How well do first-principles methods describe PrFe2Ge2 (I4/mmm)?

Lattice constant a. Measurements give 4.055 Å (diffraction). Calculations give 4.032 Å with DFT-PBEsol.

Lattice constant c. Experiment gives 10.54 Å (diffraction). Calculations give 9.757 Å with DFT-PBEsol.

Volume. Measurements give 17.34 Å³/atom (diffraction) and 17.33 Å³/atom (diffraction). Calculations give 17.79 Å³/atom with DFT-r2SCAN and 15.86 Å³/atom with DFT-PBEsol.